Computed values

Crystal & Symmetry & Case & expt. & Theory & Remark & Formation energy [eV per atom] \\
\hline
Ba$_3$Sr$_3$GaBiO$_2$ & #115 & - & - & PBE & - & -1.36 \\
cubic BAs & #216 & - & - & PET-MAD-S 1.6 (machine-learned potential) & - & -0.10 \\
CSi$_2$ & #8 & - & - & PET-OMAD-S (machine-learned potential) & - & 0.18 \\
TaW & #67 & - & - & PET-OMAD-S (machine-learned potential) & - & -0.02 \\
Nb$_5$S$_8$ & #12 & free-standing 2D crystal, number of layers: 1 & - & PBE+D3(BJ) & - & -1.20 \\
ordered Sn$_{0.5}$Ge$_{0.5}$O$_2$ & #11 & - & - & MACE-MPA-0+D3(BJ) (machine-learned potential) & doubtful & -1.79 \\
ordered GaTe$_{0.5}$S$_{0.5}$ & #31 & - & - & PBEsol & - & -0.37 \\
Sb$_2$MnFeO$_6$ & #146 & - & - & LDA & not the ground state; doubtful: it includes the strain energy of another functional's geometry & -1.47 \\
Hf$_3$CN$_2$ & #71 & - & - & SCAN & doubtful: it includes the strain energy of another functional's geometry & -1.75 \\
CsRb$_3$Na$_2$O$_6$ & #25 & - & - & r2SCAN & - & -1.11 \\
Ta$_4$Nb$_2$C$_3$ & #8 & - & - & MACE-MPA-0 (machine-learned potential) & - & -0.56 \\
In$_3$P$_2$As & #8 & - & - & PBEsol & - & -0.21 \\
Nb$_2$CP MAX phase & - & - & - & PET-OMat-S (machine-learned potential) & - & -0.76 \\
ordered Mg$_{0.5}$Cd$_{0.5}$Al$_{1.5}$Ga$_{0.5}$O$_4$ & #160 & - & - & MACE-MPA-0+D3(BJ) (machine-learned potential) & - & -2.70 \\
NiAuSn$_2$ & #164 & - & - & r2SCAN & doubtful: it includes the strain energy of another functional's geometry & -0.20 \\
ScGe$_2$SbS$_5$ & #156 & - & - & LDA & doubtful: it includes the strain energy of another functional's geometry & -0.86 \\
NbO$_2$ & #194 & - & NbO2 (I41/a): formation enthalpy = -795 kJ/mol, or -2.747 eV/atom (298 K) & MACE-MPA-0 (machine-learned potential) & doubtful: it includes the strain energy of another functional's geometry & -2.28 \\
ordered Cd$_{0.25}$Hg$_{0.25}$Mg$_{0.125}$Zn$_{0.375}$Se & #8 & - & - & LDA & doubtful: it includes the strain energy of another functional's geometry & -0.53 \\
ordered Sn$_{0.5}$Ge$_{0.5}$ & #216 & - & - & r2SCAN & doubtful: it includes the strain energy of another functional's geometry & 0.03 \\
Pb$_3$SnGe$_2$P$_6$ & #157 & - & - & LDA & - & 0.10 \\
L12 LaSn$_3$ & #221 & - & formation enthalpy = -242.8 kJ/mol (powder, direct calorimetry) & PET-OMat-S (machine-learned potential) & - & -0.58 \\
thortveitite-type Mg$_2$As$_2$O$_7$ & - & - & - & SevenNet-0+D3(BJ) (machine-learned potential) & - & -1.94 \\
Na$_2$Ga$_3$ & #139 & - & - & PET-MAD-S 1.6 (machine-learned potential) & - & -0.17 \\
Ta$_3$MoSe$_5$S$_3$ & - & free-standing 2D crystal & - & PBEsol & - & -0.89 \\